Computed values

With SCAN+rVV10, we obtain for rutile (TiO2) (+1.8% shear, axes [110] and [001]) a computed smallest direct gap of 2.214 eV. Experiment gives unstrained TiO2 (rutile, P42/mnm) a smallest direct gap of 3.2 eV.
With hybrid DFT (HSE06), we obtain for BiCaS2Br (space group #12) (+3% biaxial (010) strain at constant perpendicular cell length) a computed smallest direct gap of 2.861 eV.
With hybrid DFT (HSE06), we obtain for Zn2Sn2As3Sb (space group C2) (-1.6% biaxial strain in the (001) plane) a computed smallest direct gap of 0.532 eV, an energy relative to the unstrained cell of 4.764 meV/atom and a mean in-plane stress, positive in tension of -1.741 GPa.
With r2SCAN0, we obtain for ZnGeO3 (space group Pmma) a computed smallest direct gap of 3.967 eV.
Calculations on BaGaAlS4 (space group P4/nbm) with BLYP yield a computed smallest direct gap of 2.748 eV.
Calculations on CrCu2S4 (space group #111) (+2% (001) biaxial strain) with hybrid DFT (HSE06) yield a computed smallest direct gap of 1.364 eV.
Calculations on Mg2C3 (space group #12) (+1.5% (100) biaxial strain) with hybrid DFT (HSE06) yield a computed smallest direct gap of 2.865 eV, an energy relative to the unstrained cell of 2.044 meV/atom and a mean in-plane stress, positive in tension of 1.966 GPa.
With QSGW, we obtain for Cu2CaSiS4 (space group #121) (+1.6% uniaxial deformation along [100]) a computed smallest direct gap of 3.798 eV.
With DFT (r2SCAN), we obtain for K3Na2Br5 (space group #12) (constrained to the Na2Tl3Br5 lattice) a computed smallest direct gap of 4.826 eV.
Calculations on AlInSe3 (space group #12) with mTASK yield a computed smallest direct gap of 2.022 eV.
With DD-r2SCANH, we obtain for SbS2 (space group #12) (+1% biaxial (001) strain at constant perpendicular cell length) a computed smallest direct gap of 1.409 eV.
With HSE06+D3(BJ), we obtain for P (space group Amm2) (-2% biaxial strain in the (001) plane) a computed smallest direct gap of 1.655 eV. Experimentally, unstrained P (black phosphorus, Cmce) has a band gap of 0.34 eV (single crystal, literature experiment).